- WTe2 (space group R3m), (0001) biaxial strain, ε = +1.5%: HSE calculated band-gap energy 1.08 eV [expt.: WTe2 (6-layer polytype, Pmn21): band gap = 0.03 eV (film, doped, 2 layers, 10 K, ARPES)]
- RaSr2Se3 (space group P-3m1), +2% biaxial strain in the (11-20) plane: vdW-DF2 calculated band-gap energy 2.19 eV
- Bi2O2ClI (space group P4mm): HSE12s calculated band-gap energy 2.28 eV [expt.: Bi2O2ClI (alloy, P4/nmm): band gap = 1.86 eV (optical absorption edge)]
- TiSi3C4 (space group Amm2), -2% biaxial strain in the (001) plane: M08-SO calculated band-gap energy 4.92 eV
- TiAgZnAl (space group F-43m): PBEsol+DMFT calculated band-gap energy 0.00 eV
- WZrGe2 (space group P-6m2), cell parameters taken from WTiGe2: GGA-PBEsol calculated band-gap energy 0.00 eV
- Hf2TaWC4 (space group Cmmm): HSE12s+SOC calculated band-gap energy 0.00 eV
- Sc2Mn2RuSn (space group C2/m): PBEsol+DMFT calculated band-gap energy 0.00 eV
- CaSc2In3 (space group P4/mmm): HSE calculated band-gap energy 0.00 eV
- Rb2ZnF6 (space group Fm-3m), cell parameters taken from Rb2HgF6: vdW-DF-cx (remark: doubtful: a missing or small moment may come from starting with too little spin, or none) calculated band-gap energy 0.00 eV
- Na2AuCuTe2 (space group P-6m2): HSE calculated band-gap energy 0.20 eV
- YScAl2O6 (space group R-3): HSE calculated band-gap energy 6.72 eV
- FrLiZnTeSe (space group C2221): DSH calculated band-gap energy 3.17 eV
- KHS (space group I4/m): r²SCAN calculated band-gap energy 3.97 eV
- CaAu2GaGe (space group I4mm): r²SCAN calculated band-gap energy 0.00 eV
- Sr4ZnIn (space group P4/mmm), uniaxial strain ∥ [001]: +2.4%, transverse dimensions constant: GGA-PBEsol calculated band-gap energy 0.00 eV
- ordered Mo0.625W0.375 (space group Cmmm): MS-PBEl calculated band-gap energy 0.00 eV
- TaNbSi3As (space group Cm): HSE calculated band-gap energy 0.00 eV
- rhombohedral LaFeO3 (space group R-3c): HSE (remark: doubtful) calculated band-gap energy 1.93 eV
- 1T-TiSe2 (space group P-3m1), -2.4% uniaxial strain along [1-100]: HSE06+D3(BJ) calculated band-gap energy 0.00 eV [expt.: unstrained TiSe2 (P-3m1): band gap = 0.07 eV]
- ZnAlAsO (space group Pca21): HSE calculated band-gap energy 1.53 eV
- Cs4BeSb2 (space group R-3m), on the lattice of Cs4BeAs2: r2SCAN0 calculated band-gap energy 2.85 eV
- TaIrSi (space group F-43m): HSE calculated band-gap energy 1.49 eV
- ZrPdGeSi (space group Pmn21), cell parameters taken from ZrNiGeSi: HSE12s calculated band-gap energy 0.00 eV
- VGeP (space group P4/nmm), cell parameters taken from TaGeP: HISS calculated band-gap energy 0.00 eV
- Ti2CAs (space group R-3m): r²SCAN calculated band-gap energy 0.00 eV
- Rb2TiCl6 (space group R-3), on the lattice of Rb2ZrCl6: SG4 calculated band-gap energy 2.21 eV
- SnSi7 (space group Cm), +1.6% biaxial strain in the (001) plane: GW (G₀W₀@HSE06) calculated band-gap energy 0.88 eV
- Ti6PtSn2 (space group P-62m): optB86b-vdW calculated band-gap energy 0.00 eV
- Y4N2Br3Cl3 (space group Cm): r2SCAN+D3(BJ)-ATM calculated band-gap energy 2.24 eV
- LaSc3S4 (space group Pm-3m), (001) biaxial strain, ε = +1.5%: r²SCAN calculated band-gap energy 0.00 eV
- MoPbO4 (space group P213): GGA-PBEsol calculated band-gap energy 3.86 eV